Calculated properties

* TlFeS₂ [C2/m, monoclinic]: r2SCAN+rVV10 maximum local moment m_max 3.14 μ_B, μ_0M_s 0.00 T, energy gain of the FM state over the most stable alternative spin configuration -554 meV per magnetic atom; vs expt.: ordered moment = 1.85 μB (powder, for Fe, neutron diffraction)